DFT results

Within DFT (LDA), Y3In3AlGaN8 [#8] is found to have a volume of 12 Å³/atom.

wurtzite indium(III) phosphide [#186] was studied in DFT (PBEsol), where its volume equals 25 Å³/atom. In the lab, InP (F-43m) shows a volume of 25.03 Å³/atom (diffraction).

Within rigid-ion Morse (force field), Ba2SnTiO6 [Fm-3m] is found to have a volume of 13 Å³/atom.

Within MACE-MPA-0 (machine-learned potential), ordered NiGe0.25Si0.75 [#38] (remark: doubtful: it relaxed to a cell whose proportions differ from the given one's by over 8%) is found to have a volume of 12 Å³/atom.

Within PET-OMAD-S (machine-learned potential), ordered In0.75Al0.25Se [#121] is found to have a volume of 26 Å³/atom.

ordered Cd0.4Hg0.2Zn0.4S [#8] was studied in PET-OMAD-S (machine-learned potential), where its volume equals 22 Å³/atom.

RuCuAl4 [#166] was studied in DFT (PBEsol), where its volume equals 16 Å³/atom.

Within DFT (PBEsol), HfSiO4 [Pmn21] is found to have a volume of 10 Å³/atom. Measurements on HfSiO4 (I41/amd) find a volume of 10.73 Å³/atom (diffraction).

BaCo2P2O8 [#148] was studied in MACE-MPA-0 (machine-learned potential), where its volume equals 13 Å³/atom. When BaCo2P2O8 (R-3) is measured, the volume is 12.15 Å³/atom (298 K, diffraction).

Within PET-MAD-S 1.6 (machine-learned potential), β-niobium subnitride is found to have a volume of 14 Å³/atom.

ordered Al0.625Ga0.375P0.125As0.875 [#8] was studied in DFT (PBE), where its volume equals 23 Å³/atom.

SrZrAl2Ge2 [#44] was studied in DFT (PBE), where its volume equals 21 Å³/atom.

Within PET-OMat-S+D3(BJ) (machine-learned potential), spinel Y2MgS4 is found to have a volume of 24 Å³/atom.

Within DFT (PBEsol), Pb2Sn2Te3Se [I4/mmm] is found to have a volume of 31 Å³/atom.

Within DFT (LDA), CaFe2PAs [#107] is found to have a volume of 14 Å³/atom.

Na2LiRh3O6 [C2/m] was studied in DFT (PBE), where its volume equals 11 Å³/atom.

Within PET-MAD-S 1.6 (machine-learned potential), Ba2PtH6 [#64] is found to have a volume of 14 Å³/atom.

Cd2Zn3Se2Te3 [R3m] was studied in Stillinger-Weber (force field), where its volume equals 28 Å³/atom.

Be2AlNi3 [#164] was studied in DFT (PBEsol), where its volume equals 10 Å³/atom.

Within DFT (PBEsol), ordered ScIn0.5Ga0.5O3 [#146] is found to have a volume of 11 Å³/atom.

PdNiGeSi [#31] was studied in MACE-MPA-0 (machine-learned potential), where its volume equals 14 Å³/atom.

Within DFT (PBE), Rh2CdPb2Ge [#42] is found to have a volume of 21 Å³/atom.

Pt5NiGe3Si [#38] was studied in DFT (PBEsol), where its volume equals 15 Å³/atom.

Within DFT (LDA), SnSSe [P3m1] is found to have a volume of 23 Å³/atom.